Computed values

trigonal Ni5Sb4O15 [P-3]; r²SCAN; heat of formation -1.4 eV/atom
cubic Co7Sc4Ge6 [Im-3m]; r²SCAN; heat of formation -0.5 eV/atom
AgHf8C4S8 [P-3m1]; r²SCAN; heat of formation -1.4 eV/atom
cubic Mg6GeO8 [Fm-3m]; r²SCAN; heat of formation -2.8 eV/atom
Cu3Be4Al5O16 [P-1]; r2SCAN+U; heat of formation -2.5 eV/atom
monoclinic Mg16BiAs7N24 [Pm]; r2SCANh; heat of formation -0.6 eV/atom
orthorhombic FeDyO3; r2SCAN+U; heat of formation -2.9 eV/atom; vs experiment: formation enthalpy = -1379 kJ/mol (compiled experimental thermochemistry)
hexagonal perovskite Ta4Ba5O15; r²SCAN; heat of formation -3.3 eV/atom
tetragonal Ba2Sr3O9 [I4/mmm]; r²SCAN; heat of formation -2.2 eV/atom
Pb3Sn7O20 [Cmmm]; r²SCAN; heat of formation -1.6 eV/atom
hexagonal NbAlN2 [P6_3/mmc]; r2SCANh; heat of formation -1.4 eV/atom
Cu5AuGa2Al4O12 [P2/m]; r²SCAN; heat of formation -2.0 eV/atom
monoclinic GaSi3C3N [Pm]; r²SCAN; heat of formation -0.4 eV/atom
monoclinic AsO [P2_1/c]; r2SCAN+rVV10; heat of formation -0.9 eV/atom
monoclinic Ga2S3 [P2_1]; r2SCAN+rVV10; heat of formation -0.8 eV/atom; vs experiment: Ga2S3 (Cc): formation enthalpy = -122.8 kcal/mol, or -1.065 eV/atom (298 K)
cubic CoVGe [F-43m]; r²SCAN; heat of formation -0.4 eV/atom
tetragonal IrCaSi [P4/nmm]; r²SCAN; heat of formation -0.9 eV/atom
orthorhombic VCuRb2Te4 [Fddd]; r2SCAN+rVV10; heat of formation -0.7 eV/atom
AgPN2 [I-42d]; r2SCANh; heat of formation -0.2 eV/atom
monoclinic NbK2F7 [P2_1/c]; r²SCAN; heat of formation -3.4 eV/atom
triclinic Sn7Al5Ti18N9 [P1]; r²SCAN; heat of formation -1.1 eV/atom
orthorhombic NbLaO4 [Pnma]; r2SCAN+rVV10; heat of formation -3.4 eV/atom
TiMoGe4 [P6222]; r²SCAN; heat of formation -0.2 eV/atom
orthorhombic Cd3B4O9 [Cmm2]; HSE06; heat of formation -1.9 eV/atom